We ran PBEsol+D3 on Al3InP2As2 (Pmm2) (uniaxial strain ε = +1.6% along [100]) and found that its mean electron effective mass is 0.32 electron masses. When Ba3Si6N4O9 (P3) is calculated with DFT-PBEsol, the mean electron effective mass is 0.43 electron masses. When HfSc2BaO6 (P4/mmm) is calculated with DFT-PBEsol, the mean electron effective mass is 0.58 electron masses. When In3AlCd2O8 (R-3m) (biaxially strained by +2.4% in the (0001) plane) is calculated with DFT-PBE, the mean electron effective mass is 0.16 electron masses. We ran GLLB-SC on MoWS2Se2 (P3m1) (at 1.5 GPa) and found that its mean electron effective mass is 0.53 electron masses. When AsI3 (R-3) is calculated with r2SCAN+D3(BJ), the mean electron effective mass is 0.69 electron masses. When Hf2BiLiO6 (C2/m) (biaxially strained by +1.6% in the (001) plane) is calculated with DFT-PBE, the mean electron effective mass is 1.59 electron masses. We ran rSCAN on TiHfO4 (Pmmm) (uniaxial strain ε = +1.5% along [010]) (remark: doubtful) and found that its mean electron effective mass is 1.05 electron masses. We ran DFT-r2SCAN on an atomically thin sheet of HfTe2I2 and found that its mean electron effective mass is 0.78 electron masses. When Zr3HfO8 (Pmmm) (at 3 GPa) is calculated with optB86b-vdW, the mean electron effective mass is 0.83 electron masses. When GaAlIn2S6 (P-6m2) is calculated with DFT-PBEsol, the mean electron effective mass is 0.09 electron masses. When AlGaP2 (P3m1) (uniaxial strain ε = +1% along [0001]) is calculated with DFT-r2SCAN, the mean electron effective mass is 0.29 electron masses. We ran vdW-DF on SnZrS3Se (P3m1) (uniaxial strain ε = +1.5% along [1-100]) (remark: doubtful) and found that its mean electron effective mass is 0.47 electron masses. We ran DFT-PBEsol on scheelite-type ReAgO4 (biaxially strained by +3.6% in the (100) plane) and found that its mean electron effective mass is 1.01 electron masses. We ran r2SCAN+D3(BJ) on AlGa7P8 (P-4m2) (biaxially strained by -2.4% in the (001) plane) and found that its mean electron effective mass is 0.32 electron masses. When LaTiNO2 (I212121) is calculated with DFT-r2SCAN, the mean electron effective mass is 1.14 electron masses. When a sheet of In6Se5S (+2% uniaxial strain along a shortest lattice vector, other dimensions held) is calculated with PBE+D3(BJ), the mean electron effective mass is 0.19 electron masses. We ran DFT-r2SCAN on Ta2InLuO8 (P2) ((001) biaxial strain, ε∥ = +3%, ε⊥ = 0) and found that its mean electron effective mass is 1.94 electron masses. We ran LAK on CuMnO2 (P-1) (at 10 GPa) and found that its mean electron effective mass is 0.98 electron masses. We ran optB86b-vdW on Al2GaInN4 (P3m1) (biaxially strained by +2% in the (11-20) plane) and found that its mean electron effective mass is 0.21 electron masses. When GeSiN2O (Cm) (uniaxial strain ε = -3% along [010]) is calculated with DFT-PBE, the mean electron effective mass is 0.44 electron masses. When Pb2HfSnO6 (P4mm) is calculated with RPBE, the mean electron effective mass is 0.36 electron masses. We ran DFT-PBEsol on GeSi5N8 (Pm) (+3.38% shear strain between [001] and [010]) and found that its mean electron effective mass is 0.50 electron masses. We ran DFT-PBE on high quartz (SiO2) and found that its mean electron effective mass is 0.52 electron masses. When SiO2 (amorphous) is measured, the electron mass is 0.5 m_e (film, tunnelling effective mass, thermally grown thin oxide, Fowler-Nordheim tunnelling). When open-framework Si (Si24) (Cmcm) (-3.6% uniaxial strain along [010], other dimensions held) is calculated with vdW-DF-C09 (remark: doubtful: the gap is so narrow that the bands may be inverted), the mean electron effective mass is 0.32 electron masses. Measurements on unstrained Si (Fd-3m) find an electron mass of 0.26 mₑ (a conductivity mass). We ran PBE+D3(BJ) on AlB2N3 (Imm2) (strained +0.75% in shear between [010] and [001]) and found that its mean electron effective mass is 0.41 electron masses. We ran DFT-PBEsol on NbNa2AsO6 (R32) and found that its mean electron effective mass is 0.61 electron masses. When Ge2ZrTiO6 (I4mm) is calculated with DFT (LDA), the mean electron effective mass is 0.44 electron masses. We ran DFT-PBE on HfFe2SrO6 (R3) (biaxially strained by +1% in the (0001) plane) (remark: doubtful) and found that its mean electron effective mass is 4.74 electron masses. When cubic perovskite NbAgO3 is calculated with DFT-r2SCAN, the mean electron effective mass is 0.41 electron masses. We ran DFT-r2SCAN on InCsO2 (P63/mmc) (at 16 GPa) and found that its mean electron effective mass is 0.35 electron masses. We ran DFT-PBEsol on TiO2 (P42/nmc) (keeping the ZrO2 lattice) and found that its mean electron effective mass is 0.71 electron masses. Experimentally, unstrained TiO2 (anatase, I41/amd) has an electron mass of 1 m_e (smallest effective mass, slightly oxygen-deficient).